Calculated properties

According to optB88-vdW, trigonal Bi₂Pb₇ in P3̄1m has a computed VBM–CBM gap of 0.0 eV.
At the HSE06+D3(BJ) level, C13H9NSe in P212121 (at 2 GPa) shows a lowest optical-branch frequency at the BZ center (negative for an imaginary mode) of 27.52 cm^-1.
At the r2SCAN+D3(BJ) level, orthorhombic HfTe₅ in Cmcm (ε_[001] = -1.5%, uniaxial) shows a volume of 33 Å^3/atom. Measurements on unstrained HfTe5 (Cmcm) find a volume of 32.95 Å³/atom (diffraction).
At the rMS-RPBEl level, triclinic C₉Fe₃O₉Te₂ in P1̄ (remark: doubtful) shows a hole effective mass (harmonic mean over directions) of 3.848 m_0.
At the DFT-PBEsol level, rhombohedral W₃Cr₃Ge₂ in R32 shows a D(E) averaged from about 0.2 eV below to about 0.2 eV above E_F of 0.644 states/eV per atom.
According to DFT-PBEsol, WRu8 in I4/mmm (remark: without LO-TO splitting) has a top zone-centre optical mode of 233 cm^-1.
At the hybrid DFT (HSE06) level, triclinic Cu₃Te₆BrCl₂ in P1 shows a computed VBM–CBM gap of 0.0 eV.
At the HSE06+D3(BJ) level, monoclinic Br in C2/m shows a computed VBM–CBM gap of 1.7 eV.
At the B3LYP level, monoclinic LaTaO4 in P21/c (remark: doubtful: it includes the strain energy of another functional's geometry) shows a relative energy E_rel (reference: Pbca structure) of -18.24 meV/atom.
At the DFT-PBEsol level, tetragonal SnMg₂SiN₄ in I4̄ (ε_[001] = +1%, uniaxial) shows an ε_s of 9.
At the r2SCAN+D3(BJ) level, monoclinic C₁₆H₁₁BrO in P2₁/c (at a pressure of 2 GPa) (remark: doubtful) shows an effective mass of electrons of 5.93 m_0.
According to DFT-PBEsol, trigonal Au₂Cu₇ in P3̄1m has a D(E) averaged from about 0.2 eV below to about 0.2 eV above E_F of 0.278 states/eV per atom.